Computed values

| Compound | Space group | Case | experiment | Functional | Remark | Result |
|---|---|---|---|---|---|---|
| C14 Co$_3$Nb$_2$Si | - | - | - | DFT (PBEsol) | - | bulk modulus 252 GPa |
| Au$_5$Co$_4$ | I4/mmm | - | - | DFT (PBEsol) | - | magnetic moment 0.82 μB/atom |
| NpPd$_2$Si$_2$ | I4/mmm | - | - | MACE-MPA-0 (machine-learned potential) | not the ground state | volume 17.2 Å³/atom |
| CCo$_2$ | Pnnm | - | volume = 9.38 Å³/atom (diffraction) | SevenNet-l3i5 (machine-learned potential) | - | volume 9.1 Å³/atom |
| Al$_3$BCo$_6$Y$_2$ | P$\bar{6}$m2 | - | - | DFT (PBEsol) | - | volume 13.4 Å³/atom |
| La3Ni2C6 | I4/mmm | - | - | PET-MAD-S 1.6 (machine-learned potential) | without LO-TO splitting | highest zone-center phonon 572 cm-1 |
| AgAl$_6$NiPt$_2$ | P3m1 | - | - | r²SCAN+rVV10 | - | volume 15.6 Å³/atom |
| Cu$_9$Ga$_2$Zn | P4/mmm | - | - | PET-OMat-S (machine-learned potential) | - | volume 12.5 Å³/atom |
| cubic K2SnCl6 | Fm-3m | - | - | SCAN | - | electron effective mass 0.48 m_e |
| ordered Si$_{0.5}$Ge$_{0.5}$C | P3m1 | at 8 GPa | - | SevenNet-l3i5 (machine-learned potential) | - | volume 10.9 Å³/atom |
| C4Cl4S3 | P-1 | at 3 GPa | - | rev-vdW-DF2 | - | computed smallest direct gap 1.777 eV |
| Al$_4$PtRu$_3$ | R$\bar{3}$m | -1.5% equibiaxial strain in (0001) | - | r2SCAN meta-GGA | - | density of states within about 0.2 eV of the Fermi level 0.290 states/eV per atom; energy relative to the unstrained cell 8.656 meV/atom; mean in-plane stress, positive in tension -6.940 GPa |
| Al$_7$Co$_3$Ni$_2$Pt$_2$ | P2/m | - | - | DFT (PBEsol) | - | density of states within about 0.4 eV of the Fermi level 0.514 states/eV per atom; spin polarisation near the Fermi level -5.90 %; largest spin moment on one atom 0.538 μB |
| Sn$_2$YZn | P4/nmm | - | - | r2SCAN meta-GGA | - | lattice constant a 4.337 Å; lattice constant c 9.893 Å; density 6.992 g/cm³; mean distance to the nearest neighbour 2.948 Å; shortest distance from Zn to its first shell of neighbours 2.789 Å; longest distance from Zn to its first shell of neighbours 3.284 Å |
| wolframite-type MoNiO$_4$ | - | -3% equibiaxial strain in (001) | unstrained MoNiO4 (C2/m): ordered moment = 1.45 μB (for Ni, 1.5 K, neutron powder diffraction) | HLE17 | - | largest spin moment on one atom 1.587 μB |
| CsOsF6 | R-3m | +0.5% uniaxial strain along [1-100] | - | AM05 | doubtful | electron effective mass 5.46 m_e |
| Au$_4$Ba$_2$GaZn$_3$ | P$\bar{4}$m2 | +4.5% equibiaxial strain in (001) | - | DFT (PBEsol) | - | volume 22.7 Å³/atom |
| AsIn$_3$PSb | P3m1 | - | - | DFT (PBEsol) | - | elastic constant C44 21.63 GPa; Poisson's ratio (Hill average) 0.302; Vickers hardness (empirical estimate) 3.614 GPa; longitudinal speed of sound in a polycrystal 3.955 km/s; transverse speed of sound in a polycrystal 2.105 km/s; elastic Debye temperature 227.1 K |
| Al$_3$S$_4$ | Fd$\bar{3}$m | - | - | HISS | - | density of states within about 0.4 eV of the Fermi level 0.206 states/eV per atom |
| Mo$_2$Nb$_3$Ta$_2$ | R$\bar{3}$m | - | - | PET-OMAD-S (machine-learned potential) | - | bulk modulus 183 GPa |
| alpha-Ti | P6$_3$/mmc | under +2.25% shear between [0001] and [11$\bar{2}$0] | - | r2SCAN meta-GGA | doubtful: the average over energy may be far from the value at the Fermi level itself, and can even change the other way | density of states within about 0.2 eV of the Fermi level 0.945 states/eV per atom |
| Al$_5$CoRh | R3m | - | - | PET-OMat-S (machine-learned potential) | without LO-TO splitting | highest zone-center phonon 366 cm-1 |
| AlMo$_5$Ti | Fmm2 | at 3 GPa | - | PET-OMAD-S (machine-learned potential) | - | volume 15.0 Å³/atom |
| La$_2$Mn$_4$Sn$_4$Y | Immm | - | - | PBEsol+SOC | not the ground state | density of states within about 0.4 eV of the Fermi level 1.012 states/eV per atom; largest spin moment on one atom 3.254 μB; largest orbital moment on one atom, in size 0.017 μB |
| TiNbAs | P4/nmm | - | - | AM05 | doubtful: it includes the strain energy of another functional's geometry | formation energy -0.53 eV/atom |
| CsMgNaPb | Ama2 | uniaxial [001] strain of +0.75% | - | r2SCAN meta-GGA | doubtful: the average over energy may be far from the value at the Fermi level itself, and can even change the other way | density of states within about 0.2 eV of the Fermi level 0.304 states/eV per atom |
| F$_6$PbSr | R$\bar{3}$ | - | - | DFT (PBEsol) | - | formation energy -2.70 eV/atom |
| Gd1 Ge2 Mg4 Ni1 | R$\bar{3}$m, rhombohedral | - | - | MACE-MPA-0 (machine-learned potential) | - | volume 22.2 Å³/atom |
| Nb$_6$Ta$_5$W | Immm | - | - | HSE06 hybrid DFT | - | volume 17.8 Å³/atom |
| MgSiSr | Pnma | - | - | HSE06 hybrid DFT | - | computed smallest direct gap 0.400 eV |
| AuFeGa$_2$Rh$_4$ | P4/mmm | +3% equibiaxial strain in (001) | - | DFT (PBEsol) | - | energy relative to the unstrained cell 0.742 meV/atom; mean in-plane stress, positive in tension 0.206 GPa |
| HfS$_2$Se$_4$Ta$_2$ | P3m1 | +1.5% equibiaxial strain in (0001) | - | r²SCAN+D3(BJ) | - | density of states within about 0.2 eV of the Fermi level 0.590 states/eV per atom; energy relative to the unstrained cell 6.534 meV/atom; mean in-plane stress, positive in tension 3.098 GPa |